Task: estimate the DFT-PBE result for Ti3Nb3Al2C4 in P-3m1 (+3% biaxial strain in the (10-10) plane).
Answer: density of states within about 0.4 eV of the Fermi energy 0.341 states/eV per atom, strain-induced change in total energy 25.75 meV/atom and average of the two in-plane principal stresses (tension taken as positive) 10.36 GPa

Q: What does DFT (r2SCAN) give for SnGe3C4 in R-3m?
A: The energy per atom referenced to the Pm atomic arrangement is 24.86 meV/atom.

Task: estimate the PBE+U result for cubic perovskite CoSrO3.
Answer: density of states within about 0.2 eV of the Fermi energy 0.501 states/eV per atom, spin polarisation of the electronic states near the Fermi level -57.83 % and largest single-site spin moment (m_max) 2.599 μ_B
In experiments on it, the ordered moment is 2.5 μB (cubic perovskite, single crystal, for Co, high-pressure synthesis).

Task: estimate the DFT (LDA) result for ZnMnO3 in R32 (under biaxial strain of +3% in the (0001) plane, other dimensions fixed).
Answer: calculated band gap E_g 1.07 eV

Task: estimate the DFT (r2SCAN) result for YPd3Ge in P4mm.
Answer: heat of formation -0.79 eV per atom

Q: What does DFT-PBEsol give for ordered Mg2Sn0.5Si0.5O4 in P3m1 (+0.5% strain applied along the [0001] axis)?
A: The static k value is 10.9.

Task: estimate the GFN1-xTB (tight binding) result for zinc-blende GaAs in F-43m (+1.5% biaxial strain in the (110) plane, other dimensions held).
Answer: strain-induced change in total energy 4.301 meV/atom and average of the two in-plane principal stresses (tension taken as positive) 1.856 GPa

Task: estimate the DFT-PBEsol result for Lu2ZnO4 in I4/mmm (constrained to the ZnLa2O4 lattice) (remark: doubtful: the gap is so narrow that the bands may be inverted).
Answer: hole effective mass (harmonic mean over directions) 0.717 m₀

Task: estimate the DFT-PBEsol result for InAs in P63mc (constrained to the InSb lattice) (remark: doubtful).
Answer: Voigt–Reuss–Hill shear modulus 20.31 GPa, modulus of elasticity (Hill average) 43.50 GPa, elastic modulus C11 46.02 GPa, elastic modulus C12 5.47 GPa, elastic modulus C13 -0.16 GPa and elastic modulus C33 49.67 GPa
When unstrained InAs (F-43m) is measured, the shear modulus is 29.5 GPa (isotropic average of measured elastic constants) and the Young's modulus is 74 GPa.

Q: What does DFT (r2SCAN) give for rock-salt PbSe in Fm-3m?
A: The volume is 29.5 Å^3/atom.
When it is measured, the volume is 28.45 Å³/atom (120 K, diffraction).

Q: What does DFT-PBE give for A15 GaMo3 (under biaxial strain of +2% in the (001) plane, other dimensions fixed)?
A: The density of states within about 0.2 eV of the Fermi energy is 0.503 states/eV per atom, the strain-induced change in total energy is 19.06 meV/atom and the average of the two in-plane principal stresses (tension taken as positive) is 9.934 GPa.

Task: estimate the PET-MAD-S 1.6 (machine-learned potential) result for Sn3GeSi2N8 in Pm (-1.2% biaxial strain in the (001) plane).
Answer: strain-induced change in total energy 2.250 meV/atom and average of the two in-plane principal stresses (tension taken as positive) -2.269 GPa